1. monoclinic V2NbCN2 (Pm): PBE average volume per atom 10.4 Å³/atom
2. hexagonal Tm9V4P (P63/mmc): PBE average volume per atom 23.9 Å³/atom
3. W3Mo5N8 (Cm), +1% biaxial strain in the (001) plane: PBEsol average volume per atom 10.0 Å³/atom
4. KBSi2O6 (P212121), -3% uniaxial strain along [001]: PBEsol average volume per atom 12.1 Å³/atom [lab value: unstrained KBSi2O6 (P212121): volume = 12.23 Å³/atom (diffraction)]
5. orthorhombic NbRu2IrO8 (Imm2), at p = 5 GPa: PBEsol average volume per atom 10.6 Å³/atom
6. PtP2 (P-3m1): PBE+D3(BJ) average volume per atom 14.5 Å³/atom [lab value: PtP2 (Pa-3): volume = 15.40 Å³/atom (diffraction)]
7. Cu2O (Pn-3m): PBE average volume per atom 13.2 Å³/atom [lab value: volume = 12.96 Å³/atom (diffraction)]
8. α-W2C (P-3m1), +1.6% isotropic strain within the (0001) plane: MACE-MPA-0 (machine-learned potential) average volume per atom 12.8 Å³/atom